Simulation summary

Within r2SCAN, KAlP2S6 (space group P312, No. 149) is found to have a magnetization M of 0.00 μB/atom.
SrZnSb2 (space group P4/nmm, No. 129) was studied in r2SCAN+rVV10, where its shear modulus equals 21.1 GPa and its E equals 54.7 GPa.
Within r2SCAN+rVV10, Lu8B18O27Cl24 (space group R3, No. 146) is found to have a shear modulus of 14 GPa and an E of 36 GPa.
Within r2SCAN, TaFeSi (space group Pnma, No. 62) is found to have a heat of formation of -0.53 eV per atom.
Within r2SCAN, Au2MnAl (space group Cmmm, No. 65) is found to have a D_calc of 12.19 g/cc, an energy relative to competing phases of 33 meV per atom, an E_coh of 3.76 eV per atom and a N(E_F) of 0.31 per eV per atom.
Ca2Mn3O8 (space group C2/m, No. 12) (transition: Curie) was studied in r2SCAN+U fit to orders, where its Curie–Weiss temperature Θ_CW from exchange parameters fitted to magnetic orderings equals 32 K, its spin-wave bandwidth (total-energy mapping method) equals 13 meV and its spin-wave stiffness constant from a fit to the energies of magnetic configurations equals 4 meV Å². Experimentally, Ca2Mn3O8 (C2/m) has a Curie-Weiss temperature of -150.5 K (by magnetic susceptibility, on a polycrystal).
YAuZn (space group P63/mmc) was studied in PBE, where its D_calc equals 9.28 g/cc, its energy relative to competing phases equals 9 meV per atom, its E_coh equals 3.48 eV per atom and its N(E_F) equals 0.71 per eV per atom.
Within HSE06, TaReO6 (space group C2/m, No. 12) is found to have a computed band-gap energy of 2.94 eV.
Within r2SCAN, wurtzite-stannite copper zinc germanium sulfide (space group Pmn21, No. 31) is found to have a D_calc of 4.41 g/cc, an energy relative to competing phases of 0 meV per atom and an E_coh of 3.68 eV per atom. Experiment gives it a density of 4.35 g/cm³ (orthorhombic).
CeGd2NpO6 (space group Pm, No. 6) was studied in r2SCAN, where its heat of formation equals -3.59 eV per atom.
Within r2SCAN, ScBe2C2 (space group P63/mmc, No. 194) is found to have a magnetization M of 0.00 μB/atom.
Within HSE06, LaZnNS (space group P63mc, No. 186) is found to have an atomic volume of 19.5 Å³/atom.
lead bismuth oxybromide (PbBiO2Br) (space group Cmcm, No. 63) was studied in PBE, where its atomic volume equals 21.7 Å³/atom.
Within r2SCAN+rVV10, Cs2CoMnF6 (space group Fm-3m, No. 225) is found to have a highest magnetic moment on any atom of 4.25 μ_B and a saturation magnetic polarisation J_s of 0.15 T. Experimentally, Cs2CoMnF6 (12R, R-3m) has a saturation moment per atom of 0.199 μB.
Within r2SCAN, LiFe3Co3P4 (space group P-6m2) is found to have an atomic volume of 11.5 Å³/atom.
Li4Mo3O8 (space group Cm, No. 8) was studied in r2SCAN, where its D_calc equals 5.13 g/cc and its E_coh equals 5.26 eV per atom.
RbAcS2 (space group R-3m) was studied in HSE06, where its computed smallest valence-to-conduction band separation at the same k-point equals 3.91 eV, its computed band gap with SOC equals 3.70 eV, its D_calc equals 4.74 g/cc and its energy relative to competing phases equals -141 meV per atom.
GaAl3N4 (space group Pmn21, No. 31) was studied in r2SCAN, where its magnetization M equals 0.00 μB/atom.
rock-salt rubidium iodide was studied in r2SCAN+rVV10, where its shear modulus equals 6 GPa and its E equals 15 GPa. When it is measured, the shear modulus is 4.9 GPa (polycrystal, 298 K) and the Young's modulus is 13 GPa (polycrystal, 298 K).
KCaSb (space group P4/nmm, No. 129) was studied in PBE, where its atomic volume equals 39.6 Å³/atom.
SrGaSiH (space group P-3m1, No. 164) was studied in r2SCAN, where its magnetization M equals 0.00 μB/atom.
half-Heusler YPdSb (space group F-43m, No. 216) was studied in r2SCAN, where its D_calc equals 7.41 g/cc, its energy relative to competing phases equals -141 meV per atom and its E_coh equals 4.83 eV per atom.
Heusler Fe2VSi (transition: Néel) was studied in r2SCAN linear response, where its linear-response magnon bandwidth W equals 465 meV and its magnon velocity from linear response equals 87.3 km s⁻¹.
BaIn2Sn4 (space group Cc, No. 9) was studied in PBE, where its computed band-gap energy equals 0.21 eV.